formula	space group	case	measured	method	remark	E_vac − E_VBM [eV]
(0001) phenacite-type Ge3N4 surface	-	4.6 Å film	-	DFT-LDA	-	6.34
ordered GeSe0.5S0.5	-	2D form	-	DFT (PBE)	-	4.67
(11-20) ordered GaP0.6As0.4 surface	R3m, #160	7.8 Å film	-	DFT-LDA	-	5.27
Si3As3N	P63/m	(0001) surface, 3.8 Å film	-	HSE06@PBE	-	6.21
(0 1 0) TiGeO4 surface	Cmmm, #65	9.8 Å film	-	DFT (PBE)	-	7.44
(0 1 0) Ta2O5 surface	Cmmm, #65	6.6 Å film	-	DFT (PBE)	-	5.61
(0 1 0) wurtzite-derived MgGeN2 surface	-	9.9 Å film	-	DFT (PBEsol)	-	5.53
3R-WS2	-	2D form, 5 layers	WS2 (R3m): ionisation energy 5.74 eV (film, 1 layer)	r2SCAN+rVV10	doubtful	5.00
BiSbTe3	R3m, #160	2D form, 1 layer	-	PBE+D3(BJ)	doubtful	5.11
(0 1 0) TlAlPAs surface	Pm, #6	18.7 Å film	-	HSE06+D3(BJ)	-	5.36
rock-salt CsCl	Fm-3m	(001) surface, 10.3 Å film	CsCl (Pm-3m): ionisation energy 7.71 eV (photoelectric threshold)	DFT (PBEsol)	-	5.84
(10-10) 4H-SiC surface	P6_3mc, #186	8.0 Å film, hydrogen-capped	-	RPBE	-	4.98